Computed values

PET-OMat-S (machine-learned potential) predicts that rhombohedral perovskite LaGaO3 (+0.75% uniaxial strain along [0001]) has an E(ε) − E(0) of 0.520 meV per atom and a longitudinal stress in uniaxial tension (+) or compression (−) of 1.776 GPa.

MACE-MPA-0 (machine-learned potential) predicts that SnSi4 (space group Cm) (-0.5% biaxial strain in the (010) plane) has a volume per atom of 23.0 Å³ per atom.

Measurements on SnO2 (P42/mnm) find a volume of 11.92 Å³/atom (diffraction). r²SCAN gives rutile SnO2 (space group P4_2/mnm) a volume per atom of 12.1 Å³ per atom.

PBEsol predicts that RuWCN (space group P6_3mc) has a density of electronic states g(E) within roughly 0.2 eV on either side of the Fermi level of 0.642 states/eV per atom.

In experiments on SrRuO3 (orthorhombic perovskite, Pnma), the saturation moment per atom is 0.28 μB. PBE gives cubic perovskite SrRuO3 a magnetic moment per atom of 0.30 Bohr magnetons per atom.

SevenNet-l3i5 (machine-learned potential) gives TiMo (space group Cmmm) a lowest zone-center optical phonon frequency (negative if imaginary) of 108.0 cm^-1.

PBE gives InSn (space group Cmme) (at 0.5 GPa) a density of electronic states g(E) within roughly 0.2 eV on either side of the Fermi level of 0.471 states/eV per atom and a Fermi-surface average of vF of 10.22 10⁵ m/s.

GFN1-xTB (tight binding) gives AlB3N4 (space group Pmm2) (at 2 GPa) an effective mass of electrons of 1.23 m_e.

PBEsol predicts that LaAl2 (space group Fd-3m) (on the lattice of EuAl2) has a density of electronic states g(E) within roughly 0.2 eV on either side of the Fermi level of 0.621 states/eV per atom.

PBEsol predicts that Ge5OSe4 (space group I4/mmm) has a volume per atom of 20.1 Å³ per atom.

When AlP (F-43m) is measured, the smallest direct gap is 3.62 eV (zincblende, 300 K, excitonic gap, photoluminescence). GW (G0W0@PBE) gives zincblende AlP (space group F-43m) a theoretical lowest direct band-gap energy E_dir of 4.370 eV.

PBE predicts that SnSi7C8 (space group R3m) (+3% biaxial strain in the (0001) plane, other dimensions held) has an average nearest-neighbor distance of 1.919 Å, a distance from silicon to the closest atom in its first coordination shell of 1.864 Å and a longest Si bond length in the first coordination shell of 1.977 Å.

r²SCAN gives AlGaP2Se8 (space group C2) an effective mass of electrons of 0.72 m_e.

PBE predicts that Fe2CoPt5Ni2 (space group P4mm) (-0.5% biaxial strain in the (100) plane) has a magnetic moment per atom of 1.07 Bohr magnetons per atom.

PBEsol predicts that Sc3InN4 (space group P4/mmm) has a B0 of 203 GPa.

LDA gives PbHfO2S (space group P4/mmm) (at 3 GPa) a GH of 71.98 GPa, an isotropic Young's modulus in the Voigt–Reuss–Hill (VRH) scheme of 187.1 GPa, a C11 of 377.5 GPa, a C12 of 129.8 GPa and a C13 of 44.17 GPa.

SCAN predicts that Pb2HfTiO6 (space group Fm-3m) has an effective mass of electrons of 0.85 m_e.

PBE gives WVO4 (space group P2_1/c) (+1.6% biaxial strain in the (010) plane, other dimensions held) a theoretical electronic band gap of 0.00 eV.

rVV10 gives CoCl2 (space group P-3m1) (on the lattice of CoBr2) a magnetic moment per atom of 1.00 Bohr magnetons per atom.

MS2 predicts that GaSbP6 (space group R3m) has a density of electronic states g(E) within roughly 0.2 eV on either side of the Fermi level of 0.183 states/eV per atom.

r²SCAN gives Ni8GeSi7 (space group Cm) (+0.8% biaxial strain in the (001) plane) a volume per atom of 12.2 Å³ per atom.

CHGNet 0.3.0 (machine-learned potential) predicts that MnFe4 (space group I4/mmm) (+2% biaxial strain in the (001) plane) (remark: doubtful: it relaxed to a cell whose proportions differ from the given one's by over 8%) has a volume per atom of 10.9 Å³ per atom.

SevenNet-0 (machine-learned potential) gives Mo4Cr2CN5 (space group P3m1) (-1.2% biaxial strain in the (0001) plane) a volume per atom of 9.6 Å³ per atom.

PBEsol predicts that SrBa2F6 (space group P-3m1) has an effective mass of electrons of 0.49 m_e.